{"compound": "PuSb", "space_group": "Fm-3m", "system": "(001) biaxial strain, ε = +0.75%", "method": "r²SCAN", "volume [Å^3/atom]": 32.1, "experimental value": "unstrained PuSb (Fm-3m): volume = 30.39 Å³/atom (diffraction)"}
{"compound": "MgCd2Zn2O5", "space_group": "I-4m2", "system": "(001) biaxial strain, ε = +0.8%", "method": "MACE-MPA-0 (machine-learned potential)", "volume [Å^3/atom]": 14.1}
{"compound": "TiMo2S3Se3", "space_group": "Cm", "method": "r2SCAN+D3(BJ)", "volume [Å^3/atom]": 19.5}
{"compound": "Ge2S3H2", "space_group": "R-3", "system": "external pressure of 4.5 GPa", "method": "MACE-MPA-0+D3(BJ) (machine-learned potential)", "volume [Å^3/atom]": 16.7}
{"compound": "Ta2Ni2AlIn", "space_group": "P-4m2", "method": "r²SCAN", "volume [Å^3/atom]": 16.6}
{"compound": "CrIr2", "space_group": "I4/mmm", "method": "SevenNet-0 (machine-learned potential)", "volume [Å^3/atom]": 13.6}
{"compound": "Sb2InSn", "space_group": "P4/mmm", "method": "HSE06", "volume [Å^3/atom]": 28.3}
{"compound": "SrCaSn4O10", "space_group": "P1", "method": "MACE-MPA-0 (machine-learned potential)", "volume [Å^3/atom]": 14.0}
{"compound": "CaInAlSe4", "space_group": "I-4", "system": "+2% biaxial strain in the (100) plane", "method": "GGA-PBEsol", "volume [Å^3/atom]": 28.3}
{"compound": "NaCuSe", "space_group": "Cmme", "system": "-1% biaxial strain in the (001) plane", "method": "MACE-MPA-0 (machine-learned potential)", "remark": "doubtful: it relaxed to a cell whose proportions differ from the given one's by over 8%", "volume [Å^3/atom]": 25.4, "experimental value": "unstrained NaCuSe (P4/nmm): volume = 19.11 Å³/atom (diffraction)"}
{"compound": "LaSc2Si4", "space_group": "Immm", "system": "(001) biaxial strain, ε = -1%", "method": "SG4", "volume [Å^3/atom]": 18.7}
{"compound": "Cd2Hg2STe3", "space_group": "R3m", "method": "SevenNet-l3i5 (machine-learned potential)", "volume [Å^3/atom]": 34.1}
{"compound": "HgGa4As4S", "space_group": "R3m", "system": "(10-10) biaxial strain, ε = +1.2%", "method": "GGA-PBEsol", "volume [Å^3/atom]": 23.5}
{"compound": "ordered Pt3In0.5Al0.5", "space_group": "P4/mmm", "method": "SG4", "volume [Å^3/atom]": 15.2}
{"compound": "GeH3BCl5AsSi", "space_group": "P2_1/m", "system": "external pressure of 1 GPa", "method": "rVV10", "volume [Å^3/atom]": 22.0}
{"compound": "CoAg5", "space_group": "P4/mmm", "method": "GGA-PBEsol", "volume [Å^3/atom]": 15.6}
{"compound": "CdCN2", "space_group": "R-3m", "method": "MACE-MPA-0 (machine-learned potential)", "volume [Å^3/atom]": 13.8, "experimental value": "volume = 13.10 Å³/atom (diffraction)"}
{"compound": "W5Sn", "space_group": "Cmmm", "method": "SOGGA", "volume [Å^3/atom]": 16.2}
{"compound": "Pb4S2SeTe", "space_group": "R-3m", "system": "40% unlike-species pairs, R-3m ordering", "method": "SevenNet-0 (machine-learned potential)", "volume [Å^3/atom]": 29.9}
{"compound": "YIn4", "space_group": "P21/m", "method": "MACE-MPA-0 (machine-learned potential)", "volume [Å^3/atom]": 25.6}
{"compound": "MnAgTl2Te4", "space_group": "I-42m", "method": "PET-OMat-S (machine-learned potential)", "volume [Å^3/atom]": 36.4}
{"compound": "CuInSn", "space_group": "P4mm", "system": "external pressure of 4 GPa", "method": "GGA-PBEsol", "volume [Å^3/atom]": 19.3}
{"compound": "MgZrPd2", "space_group": "P6_3/mmc", "method": "HSE03", "volume [Å^3/atom]": 17.9}
{"compound": "In3HfRh8", "space_group": "P3m1", "method": "BLYP", "volume [Å^3/atom]": 17.7}